Calculated properties

Ba2NiTiO6 in P-3m1
functional: HSE06 hybrid DFT
calculated min. direct gap: 3.31 eV

ordered In₀.₅Al₀.₅S in I4/mcm, tetragonal
functional: r²SCAN+rVV10
cell volume per atom: 22.7 Å³ per atom

Hg2 La1 Lu1 in Fm3̄m, cubic
functional: anisotropic Eliashberg theory in PBEsol
superconducting transition temperature from anisotropic Eliashberg theory: 2.3 K

La2 O6 W1 in P2/c, monoclinic
functional: r2SCAN meta-GGA
mass density: 7.20 g/cm3
E_compound − E_competing phases: 19 meV per atom
E_coh: 6.91 eV/atom

Ag3NbSe4 in I-43m
functional: r²SCAN+rVV10
net magnetization: 0.00 μ_B/atom

Pt2InSe3 in P-3m1
functional: r²SCAN+rVV10
integrated solar absorptance A_sol of an optically flat surface: 48 %
plasmonic FOM (−Re ε/Im ε) at 633 nm: 0.00
reflectance at 633 nm: 45 %

Ba1 Cs1 Ga1 Ni1 in Cmcm, orthorhombic
functional: r2SCAN meta-GGA
cell volume per atom: 44.4 Å³ per atom

In1 Te1 in C2/m, monoclinic
functional: r²SCAN+rVV10
cell volume per atom: 36.7 Å³ per atom
experiment: In1 Te1 (Fm-3m): volume 29.22 Å³/atom (diffraction)

Be2 I7 Li3 in Cmce, orthorhombic
functional: r²SCAN+rVV10
net magnetization: 0.00 μ_B/atom

MoSi2-type Zr₂Pd
functional: DFT (PBEsol)
room-temperature resistivity: 20.5 μΩ cm

F2 Zn1 in I4/m, tetragonal, temperature: 300
functional: Boltzmann equation in PET-MAD (on a structure that the potential relaxed and DFT didn't)
phonon MFP at 50% of cumulative κ_L at room temperature from the Boltzmann transport equation with an MLIP: 13.7 nm

Br6 Cs2 Ir1 Tl1 in Fm3̄m, cubic
functional: r2SCAN meta-GGA
ΔH_f: -1.20 eV/atom

ordered TlI₀.₅Br₀.₅ in P4/mmm, tetragonal
functional: r²SCAN+rVV10
electron effective mass: 0.39 m_e

Al1 Be3 Pd2 Ru2 in P4/mmm, tetragonal
functional: r2SCAN meta-GGA
ΔH_f: -0.51 eV/atom

Dy1 K1 O6 Ti2 in Pmc2₁, orthorhombic
functional: r2SCAN meta-GGA
d_h: 19.3 pC/N
lowest eigenvalue of the piezoelectric strain tensor d_3jk (field along polar axis 3): -4.8 pC/N
max. piezoelectric shear coefficient d_shear: 73.2 pC/N
maximum thickness-shear electromechanical coupling coefficient k²: 37.6 %

H1 Na1 O4 Rh2 in P2₁/m, monoclinic
functional: r2SCAN meta-GGA
net magnetization: 0.00 μ_B/atom

ZnHfF6 in P312
functional: r2SCAN meta-GGA
cell volume per atom: 13.3 Å³ per atom

Ac3 Os1 in P3̄m1, trigonal
functional: DFT (PBEsol)
ΔH_f: 0.17 eV/atom

Ir1 Na1 S2 in R3m, rhombohedral
functional: r2SCAN meta-GGA
hot-electron cooling rate −dE/dt from polar LO-phonon emission: 0.734 eV/ps
mean time between polar phonon emissions by a hot electron: 25.0 fs
effective mass m* of hot electrons: 0.416 m_e
hot-hole energy loss rate via polar optical phonon emission: 1.256 eV/ps
hot-hole polar optical phonon emission time: 14.5 fs
hot-hole effective mass m_h*: 1.117 m_e

Ge2 Ru1 Y2 in C2/m, monoclinic
functional: r2SCAN meta-GGA
current spin polarization P (majority minus minority): 27 %
smallest principal plasma frequency: 1.65 eV
maximum directional plasma frequency ω_p,max: 2.25 eV
resistivity scaling figure of merit ρ_0 × λ: 35.0 10⁻¹⁶ Ω m²
ρ × λ (best axis): 26.8 10⁻¹⁶ Ω m²
resistivity × electron MFP, worst axis: 48.6 10⁻¹⁶ Ω m²

CsTl(NO3)2 in R3m
functional: r²SCAN with spin-orbit coupling
r2SCAN VBM valley splitting: 0.000 meV

ZrTi3As2 in I4/mmm
functional: r2SCAN meta-GGA
room-temperature resistivity: 23.9 μΩ cm

Ca1 Pd2 Si2 (112) surface in I4/mmm, tetragonal
functional: r2SCAN meta-GGA
WF: 4.15 eV

Cd4 Pt1 in Im3̄m, cubic
functional: r2SCAN meta-GGA
ΔH_f: -0.26 eV/atom